DFT results

According to PBE+D3(BJ), TiMoS2Te2 (space group P3m1) has a N(E) within ~0.2 eV of EF of 0.426 states/eV per atom.
At the DFT-PBEsol level, the cerium barium tin oxide Ce2BaSnO6 (space group R3) shows a density of 6.259 g/cc, a ⟨dNN⟩ of 2.262 angstrom, a cell parameter a of 6.205 angstrom, a unit cell dimension c of 15.09 angstrom and a mean bond length between the Ba site and its 6 nearest neighbours of 2.769 angstrom.
In the lab, Cu2O (Pn-3m) shows a volume of 12.96 Å³/atom (diffraction). At the DFT-PBEsol level, Cu2O (space group Pn-3m) shows a V/N of 12.7 A^3/atom.
At the HSE06@PBE level, LuAgSSe (space group I41md) shows a computed min. direct gap of 2.691 eV.
At the HSE06@PBE level, HP3-silicon disulfide shows a computed energy gap of 3.85 eV.
At the PBE+D3(BJ) level, ordered ZrS0.5Se1.5 (space group P3m1) (on the lattice of Sn2SSe3) shows a B0 of 31 GPa.
At the DFT-PBE level, Ti4GeC3 (space group P-43m) shows a cell parameter a of 4.980 angstrom, a density of 4.036 g/cc and a ⟨dNN⟩ of 2.123 angstrom.
According to DFT-PBEsol, the lead silicide Pb3Si5 (space group Amm2) (+1.2% shear strain between [001] and [010]) has a ⟨dNN⟩ of 2.480 angstrom, a min. Si–1NN distance of 2.368 angstrom and a longest Si–neighbour distance in the first coordination sphere of 2.747 angstrom.
According to MACE-MPA-0 (machine-learned potential), FeVO4 (space group Cmmm) (remark: not the ground state; without LO-TO splitting) has a highest phonon wavenumber at q = 0 (without LO–TO splitting) of 682 cm-1.
Experiment gives ZnO (P63mc) a band gap of 3.37 eV (powder, 10 K, photoluminescence). According to PBE0@PBE, zinc oxide has a computed min. direct gap of 3.286 eV.
At the DFT-PBE level, ScInN2 (space group R-3m) (-0.75% uniaxial strain along [0001]) shows a total energy per atom referenced to zero strain of 0.679 meV/atom and an applied uniaxial stress (σ > 0 for tension) of -2.284 GPa.
At the DFT-PBE level, La2PtO4 (space group I4/mmm) (remark: doubtful: it includes the strain energy of another functional's geometry) shows an E_f of -2.21 eV per atom.
Experimentally, unstrained PbO2 (β, P42/mnm) has an optical gap of 1.7 eV. At the DFT (LDA) level, α-lead dioxide (+1% biaxial strain in the (100) plane) (remark: doubtful: it relaxed to a cell whose proportions differ from the given one's by over 8%) shows a computed energy gap of 0.00 eV.
As measured, GeS (Pnma) has a band gap of 1.6 eV. According to GW (G0W0 from PBE), orthorhombic GeS (space group Pnma) (remark: doubtful: the k-points may have missed a band edge, or a crossing of bands) has a computed energy gap of 1.41 eV.
At the DFT (r2SCAN) level, LiCr3O8 (space group Pnnm) (+1% uniaxial strain along [001]) (remark: not the ground state) shows a cell parameter a of 6.194 angstrom, a cell length b of 8.178 angstrom, a unit cell dimension c of 5.502 angstrom, a density of 3.466 g/cc, a ⟨dNN⟩ of 1.691 angstrom and a min. Cr–1NN distance of 1.572 angstrom.
Experimentally, WS2 (P63/mmc) has a smallest direct gap of 1.97 eV (roughly, as the A exciton's energy, at an unstated temperature, by spectroscopic ellipsometry, on exfoliated multilayer flakes). According to r2SCAN+D3(BJ)-ATM, WS2 (space group P63/mmc) has a computed min. direct gap of 1.888 eV.